CuBaSi2P3 [P21/m] by r2SCAN => bulk modulus 42 GPa
AgRb2SbS4 [P21/c] by r²SCAN+rVV10 => bulk modulus 25 GPa
cubic Laves phase Zn2Hf by r2SCAN => bulk modulus 122 GPa
C28H32N2Si2 [P-1] by r²SCAN+rVV10 => bulk modulus 11 GPa
RuCoTiSc [F-43m] by r2SCAN => bulk modulus 158 GPa
Rh3Dy2Si5 [C2/c] by r2SCAN => bulk modulus 160 GPa
Fe4LuGe2 [Pnnm] by r2SCAN => bulk modulus 126 GPa [experiment: Fe4LuGe2 (ZrFe4Si2-type, P42/mnm): bulk modulus = 160 GPa (high-pressure powder x-ray diffraction)]
Ta2Hf2C3 [C2/m] by r2SCAN => bulk modulus 232 GPa
CoFeNb6 [Pm-3] by r2SCAN => bulk modulus 180 GPa
SrCa2SiO [P4/mmm] by r2SCAN => bulk modulus 61 GPa
Al3Pt2Mg2 [C2/m] by r2SCAN => bulk modulus 106 GPa
GaZn2Ti5 [I4/mmm] by r2SCAN => bulk modulus 115 GPa